{"compound": "cubic strontium titanate", "method": "evGW@r2SCAN", "calculated max. energy gap near EF [eV]": 3.311, "calculated HOMO-LUMO gap [eV]": 3.311, "measured": "band gap = 3.2 eV (powder, photoelectrochemical photocurrent spectrum)"}
{"compound": "K2FeC4O4", "space_group": "Fddd", "system": "Ru substituting for Fe, 1 in 4", "method": "DFT-r2SCAN", "calculated max. energy gap near EF [eV]": 3.316, "calculated HOMO-LUMO gap [eV]": 3.316}
{"compound": "CuBS2", "space_group": "I-42d", "system": "Ti substituting for Cu, 10% Ti", "method": "DFT-PBEsol", "calculated max. energy gap near EF [eV]": 1.025, "calculated HOMO-LUMO gap [eV]": 0.000, "measured": "CuBS2 (I-42d): optical gap = 3.61 eV (at an unstated temperature, by diffuse reflectance, on a powder)"}
{"compound": "calcium gallate (CaGa₂O₄)", "space_group": "Fd-3m", "method": "DFT-HSE06", "calculated max. energy gap near EF [eV]": 4.551, "calculated HOMO-LUMO gap [eV]": 4.551}
{"compound": "KAuS₃", "space_group": "C2/c", "method": "r2SCAN+D3(BJ)-ATM", "calculated max. energy gap near EF [eV]": 2.023, "calculated HOMO-LUMO gap [eV]": 2.023}
{"compound": "Sn₂TiO₄", "space_group": "P4₂/mbc", "system": "Au dopant on a Sn site, on 1 of 8 sublattice sites", "method": "DFT-HSE06", "calculated max. energy gap near EF [eV]": 1.586, "calculated HOMO-LUMO gap [eV]": 0.000, "measured": "Sn2TiO4 (P42/mbc): optical gap = 1.5 eV (roughly, the onset of the photovoltage, at an unstated temperature, by surface photovoltage spectroscopy, on a powder)"}
{"compound": "MgCd₃Zn₄O₈", "space_group": "Pm", "system": "N dopant on an O site (site 8 of 8), on 1 of 16 sublattice sites", "method": "r2SCAN0", "calculated max. energy gap near EF [eV]": 2.664, "calculated HOMO-LUMO gap [eV]": 2.664, "net spin magnetization integrated over the cell [μB]": 1, "max. atomic spin moment ms [μB]": 0.687}
{"compound": "Li3ClI2", "space_group": "Imm2", "system": "neutral I vacancy, 30-atom cell", "method": "GW (G₀W₀@r2SCAN)", "calculated max. energy gap near EF [eV]": 3.141, "calculated HOMO-LUMO gap [eV]": 2.352}